First-principles data

zincblende zinc telluride, Ruᵢ migration, neutral, unpaired electrons: 2 by DFT-r2SCAN (remark: The search reached its limit of time before it had tried every likely hop, so a lower path is likelier than usual; this method missed its lab check) -> migration energy Em for 3D transport 0.79 eV
dichromium tritelluride (Cr₂Te₃) [P-31c] by DFT-r2SCAN -> mean atomic volume 25.7 A^3/atom; vs measured: volume 24.27 Å³/atom (diffraction)
DySI [Pmmn], (013) surface, ending in I over S and Dy, from the bulk band edges by r²SCAN+rVV10 (remark: 4f levels left out) -> IP 6.71 eV
BiPd₃(100) [Pmma], top layer BiPd3, then BiPd3 by DFT-r2SCAN -> E_vac − EF 4.54 eV
RbSmMo2O8 [Pbcn], Zr on Sm's site, in the growth that favours it most by r²SCAN with HSE06 band edges (remark: further charges may be stable) -> formation energy E_f of the defect with charge +1 for a Fermi level at the top of the valence band -2.94 eV, formation energy E_f of the defect with charge 0 for a Fermi level at the top of the valence band 1.33 eV
RbLuO2 [R-3m], interstitial H by DFT-HSE06 -> transition level ε(+1/-1) measured from the VBM 3.55 eV, transition level ε(+1/-1) measured down from the CBM 1.47 eV
TmCuGe [P63/mmc], (0001) surface, ending in half a plane of Tm over CuGe by DFT-r2SCAN -> outward relaxation of surface Tm atoms relative to the slab center -0.34 Å
MgSrBaSi₂O₇ [P2₁], point defect Eu_{Sr} by r²SCAN with HSE06 band edges -> luminescence band width at 300 K for capture of a hole by the defect with charge 0 0.61 eV
Al₂SiTe [I-42d], point defect Mn_{Al}, in the growth regime where the defect forms most readily by r²SCAN+rVV10 with HSE06 band edges (remark: further charges may be stable) -> formation energy E_f of the defect with charge +1 for a Fermi level at the top of the valence band 1.97 eV, formation energy E_f of the defect with charge 0 for a Fermi level at the top of the valence band 1.84 eV, formation energy E_f of the defect with charge -1 for a Fermi level at the top of the valence band 2.62 eV
anti-CdI2-type dititanium monoxide, dilute solid solution of iridium by DFT-r2SCAN (remark: it replaces Ti; with a chemical potential of -0.33 eV for the replaced atom) -> heat of solution with respect to the pure elemental solute 0.52 eV
α-lanthanum metaborate, point defect Mg_{La}, in the growth regime where the defect forms most readily by r²SCAN with HSE06 band edges (remark: further charges may be stable) -> formation energy (EF = Eg/2) 1.04 eV
ThCuTlSe₃ [Cmcm], point defect F_{Se}, 8f site at (0, 0.37, 0.57) by r²SCAN+rVV10 with HSE06 band edges -> luminescence band width at 300 K for capture of a hole by the defect with charge -1 0.41 eV
CuGe₂As₃(011) [Imm2], top layer a half layer of Cu, then As by DFT-r2SCAN -> E_vac − EF 4.77 eV
monoclinic hafnium dioxide [P2₁/c], W_{Hf}–V_{O} by DFT-r2SCAN -> ΔE relative to the closest pair (lowest found, q = +4, d = 4.87 Å) -0.22 eV, ΔE relative to the closest pair (lowest found, q = +4, d = 4.98 Å) -0.21 eV
CdCu₂GeSeS₃ [Cm], point defect Al_{Ge} by DFT-HSE06 -> transition level ε(0/-1) measured from the VBM 0.07 eV, transition level ε(0/-1) measured down from the CBM 1.34 eV
InGaZnO4 [P2/m], F on O's site next to Sn on Ga's site, an ordered alloy by DFT-HSE06 -> transition level ε(+2/0) measured from the VBM 2.73 eV, transition level ε(+2/0) measured down from the CBM 0.26 eV
indium tribromide (InBr₃) [R-3] by r²SCAN+rVV10 -> calculated band-gap energy 3.17 eV
sodium aluminium hydride (NaAlH₄) [I4₁/a], (101) surface plane, top layer Na, then H by DFT-r2SCAN -> surface energy σ 0.24 J/m²
Chevrel phase Mo₆CaS₈, neutral point defect V_{Ca}, μ_Ca at the Ca-rich limit by DFT-r2SCAN -> defect formation energy 4.83 eV
AlHg₂AgS₄(001) [I-42m], top layer a half layer of Hg, then 2 S, from the bulk band edges by DFT-r2SCAN -> IP 5.72 eV
Ta₂La₃N₅Se₂(101) [I4/mmm], top layer a half layer of La, then N, from the bulk band edges by DFT-HSE06 -> IP 3.90 eV
2H-tungsten(IV) sulfide [P6₃/mmc], point defect Cᵢ by r²SCAN+rVV10 with HSE06 band edges -> transition level ε(0/-1) measured from the VBM 0.63 eV, transition level ε(0/-1) measured down from the CBM 0.95 eV, transition level ε(-1/-2) measured from the VBM 1.19 eV, transition level ε(-1/-2) measured down from the CBM 0.39 eV
skutterudite NiSb₃(110), top layer a half layer of Sb, then 2 Sb by DFT-r2SCAN -> avg. surface energy γs 0.59 J/m², mean direction-averaged surface stress (tensile positive) 0.9 N/m
PtLa₂CaO₆(001) [P2₁/c], top layer a half layer of La, then O by DFT-r2SCAN -> surface energy σ 1.78 J/m²